Calculated properties

We ran r2SCAN on Ca4AsSeSCl (I-4m2, No. 119) (uniaxially strained by +1% along [100]) and found that its lattice parameter c is 11.82 Å, its mass density is 3.123 g cm⁻³, its mean nearest-neighbor separation is 2.868 Å, its minimum first-shell distance around Se is 2.916 Å, its longest Se bond length in the first coordination shell is 3.036 Å and its mean transverse strain ε_trans is -0.161 %.

We ran HSE06 on LaGaSi (Pmmm, No. 47) and found that its density of states within about 0.2 eV of the Fermi energy is 0.198 states/eV per atom.

When Cs2NaInH6 (Fm-3m, No. 225) (4.5 GPa) is calculated with r2SCAN+D3(BJ)-ATM, the lowest zone-center optical phonon frequency (negative if imaginary) is 92.66 cm-1, the average electronic part of the relative permittivity is 3.899, the orientationally averaged refractive index in the long-wavelength limit is 1.975 and the birefringence Δn (ne − no) is 0.000.

When NaGeAs (R3m, No. 160) is calculated with PBEsol, the bulk modulus B is 37 GPa.

When BSe (boron monoselenide) (R-3m, No. 166) (1 GPa) is calculated with r2SCAN+D3(BJ) (remark: without LO-TO splitting), the top zone-centre optical mode is 1050 cm-1.

When Cu5Bi (C2/m) is calculated with rev-vdW-DF2 (remark: doubtful: it includes the strain energy of another functional's geometry), the ΔEf is 0.27 eV atom⁻¹.

When PtAl (P3m1, No. 156) is calculated with HSE06 (remark: doubtful: it includes the strain energy of another functional's geometry), the ΔEf is -0.70 eV atom⁻¹. When PtAl (P213) is measured, the formation enthalpy is -199.9 kJ/mol (quoted from the de Boer and Pretorius compilations).

We ran r2SCAN on Mn4Zn3GaPb4 (Amm2) (remark: not the ground state) and found that its net magnetic moment μ is 1.20 Bohr magnetons per atom.

We ran SevenNet-0 (machine-learned potential) on BaPb3O4 (I4mm) (+1.5% uniaxial strain along [100], other dimensions held) and found that its strain energy is 1.485 meV/atom and its tension-positive uniaxial stress is 1.481 GPa.

We ran rSCAN on Heusler VNi2Sn (Fm-3m) and found that its density of states within about 0.2 eV of the Fermi energy is 1.059 states/eV per atom, its mean Fermi speed is 2.238 10⁵ m/s, its spin polarisation near the Fermi level is 40.64 % and its maximum local spin moment is 1.806 μ_B.

We ran HSE06 on Ba2TcH7 (Cm, No. 8) (applied [001]–[010] shear of +4.5%) (remark: doubtful: the cell may not be fully relaxed) and found that its lowest zone-center optical phonon frequency (negative if imaginary) is 48.24 cm-1.

We ran PBEsol on Rb4AuCl3 (Cmmm) (on the lattice of Rb4AuBr3) (remark: without LO-TO splitting) and found that its top zone-centre optical mode is 114 cm-1.